Crystal	Space group	Case	Method	Remark	Result	lab value
trigonal InGaN2 (indium gallium nitride)	P3m1	(11-20)-oriented surface, thickness t = 10.1 Å	vdW-DF2	-	E_vac − E_VBM 5.7 eV	-
Cs2PbSnBr3Cl3	Cmmm	-	HSE	doubtful: it includes the strain energy of another functional's geometry	energy relative to the composition-weighted average of Cs2PbSnBr6 and Cs2PbSnCl6 in their P4/mmm forms 0.903 meV per atom	-
monoclinic LaYNb2O8 (lanthanum yttrium niobium oxide)	C2	neutral Nb vacancy (V_Nb) (site 2 of 2), simulation box of 24 atoms	GGA-PBE	-	mean radial displacement of the defect's first coordination shell (positive outward) 0.323 Å; largest displacement of a host atom 0.529 Å	-
hexagonal intermetallic Au2AgSn	P-6m2	-	LDA	-	enthalpy of formation 0.0 eV atom⁻¹	-
orthorhombic Mo2NiB2	-	-	SevenNet-l3i5 (machine-learned potential)	-	enthalpy of formation -0.5 eV atom⁻¹	-
rhombohedral CuCrS2 (copper chromium sulfide)	R3m	-	SCAN	-	largest local spin magnetic moment μ_spin 2.922 μB	ordered moment = 2.37 μB (for Cr, by neutron diffraction)
orthorhombic Ta2CN	Pmma	O incorporated on the N sublattice (O_N), on 1 of 8 sublattice sites	LDA	-	DOS within ~0.4 eV of EF 0.407 states/eV per atom	-
MgZn2O3	P3m1	neutral O vacancy (site 5 of 6), 36-atom cell, from the pure elements	SevenNet-l3i5 (machine-learned potential)	-	E_f 4.0 eV	-